Computed values

HSE06 gives chalcopyrite zinc germanium diphosphide a length of lattice vector a of 5.475 Å and a c-axis length of 10.736 Å. In the lab, it shows a = 5.465 Å.
optB86b-vdW gives NaLuS₂ (sodium lutetium sulfide) (No. 166) a length of lattice vector a of 3.873 Å and a c-axis length of 19.765 Å. In experiments on it, a = 3.891 Å (X-ray diffraction).
optB88-vdW predicts that NaBH₄ (sodium tetrahydridoborate) (No. 137) has a length of lattice vector a of 4.295 Å and a c-axis length of 5.807 Å. In the lab, NaBH4 (P42/nmc) shows a = 4.332 Å (low-temperature tetragonal, below 190 K, X-ray diffraction).
B3LYP gives rhombohedral elemental bismuth a length of lattice vector a of 4.534 Å and a c-axis length of 14.143 Å. Measurements on Bi (R-3m) find a = 4.535, c = 11.814 Å (78 K, diffraction).
HSEsol gives Fe3Al2Si3O12 (Ia-3d) a length of lattice vector a of 11.435 Å. In experiments on it, a = 11.51 Å (almandite (garnet, S1_4)).
vdW-DF2 predicts that AlB2-type VB2 (P6/mmm) has a length of lattice vector a of 3.008 Å and a c-axis length of 3.110 Å. When it is measured, a = 3, c = 3.1 Å (hexagonal).
vdW-DF2 predicts that B20 iron monosilicide has a length of lattice vector a of 4.538 Å. In the lab, it shows a = 4.489 Å (B20, 298 K).
r²SCANh predicts that CsB3O5 (P212121) has a length of lattice vector a of 6.026 Å, a unit-cell parameter b of 8.463 Å and a c-axis length of 9.604 Å. Experiment gives CsB3O5 (P212121) a = 6.18, b = 8.48, c = 9.17 Å (diffraction, on the paper's own axes).
optB86b-vdW predicts that HfAu2 (I4/mmm) has a length of lattice vector a of 3.544 Å and a c-axis length of 8.720 Å. Experiment gives it a = 3.527, c = 8.663 Å (MoSi2 type).
SCAN gives zincblende copper monofluoride a length of lattice vector a of 4.771 Å.
optB88-vdW gives Nd₃Ga₃Ge₂O₁₀S₃ (No. 190) a length of lattice vector a of 10.114 Å and a c-axis length of 7.382 Å. Experimentally, Nd3Ga3Ge2O10S3 (P-62c) has a = 10.016, c = 7.337 Å (hexagonal, single crystal).
r²SCAN+D4 predicts that Fe₃Al₂Si₄ (iron aluminum silicide) (No. 63) has a length of lattice vector a of 3.617 Å, a unit-cell parameter b of 12.079 Å and a c-axis length of 9.944 Å. In experiments on it, a = 3.669, b = 12.385, c = 10.147 Å (293 K, diffraction, on the paper's own axes).
LAK gives FeSiO₃ (iron(II) metasilicate) (No. 61) a length of lattice vector a of 5.292 Å, a unit-cell parameter b of 18.537 Å and a c-axis length of 9.160 Å. Experimentally, it has a = 5.236 Å (293 K, powder X-ray diffraction, on the paper's own axes).
r²SCAN+D4 predicts that half-Heusler ZrCoSb (No. 216) has a length of lattice vector a of 6.051 Å. When it is measured, a = 6.074 Å (300 K, powder XRD).
HSE06 predicts that wurtzite cadmium monosulfide (No. 186) has a length of lattice vector a of 4.171 Å and a c-axis length of 6.774 Å. In experiments on it, a = 4.135 Å (300 K).
PBE predicts that Tb3Fe5O12 (Ia-3d) has a length of lattice vector a of 12.448 Å. Experimentally, it has a = 12.434 Å (garnet, 290 K, neutron powder diffraction).
B3LYP gives C15 ZrZn₂ (No. 227) a length of lattice vector a of 7.478 Å. Measurements on it find a = 7.41 Å (cubic).
rVV10 gives α-hexaboron monoxide a length of lattice vector a of 5.399 Å and a c-axis length of 12.293 Å. When it is measured, a = 5.386, c = 12.319 Å (diffraction).
r²SCAN+rVV10 gives Na2WO4 (Fd-3m) a length of lattice vector a of 9.035 Å. As measured, it has a = 9.108 Å (spinel).
PBEsol predicts that double perovskite strontium aluminum niobate has a length of lattice vector a of 7.765 Å. Experimentally, Sr2AlNbO6 (Fm-3m) has a = 7.786 Å (experimental cell edge).
vdW-DF3-opt2 predicts that ThCr2Si2-type LaPd₂As₂ has a length of lattice vector a of 4.324 Å and a c-axis length of 10.402 Å.
HSE06+D3 gives orthorhombic diruthenium trisilicide a length of lattice vector a of 10.868 Å, a unit-cell parameter b of 8.823 Å and a c-axis length of 5.446 Å. In experiments on it, a = 10.991, b = 8.905, c = 5.495 Å (diffraction, on the paper's own axes).
SCAN predicts that monoclinic magnesium wolframate has a length of lattice vector a of 4.661 Å, a unit-cell parameter b of 5.676 Å, a c-axis length of 4.902 Å and a unit cell parameter beta of 90.42 °. In experiments on it, a = 4.688 Å (single crystal, 293 K, single-crystal X-ray diffraction, on the paper's own axes).
r²SCANh predicts that A-lanthanum sesquioxide has a length of lattice vector a of 3.929 Å and a c-axis length of 6.123 Å. Experimentally, it has a = 3.937, c = 6.13 Å (hexagonal).